First-principles data

When KNi2In9 (P6/mmm) is measured, a = 8.791, c = 4.238 Å (293 K, diffraction).
Q: What does PBEsol give for KNi2In9 (P6/mmm, no. 191)?
A: The unit-cell parameter a is 8.697 Å and the unit-cell edge length c is 4.305 Å.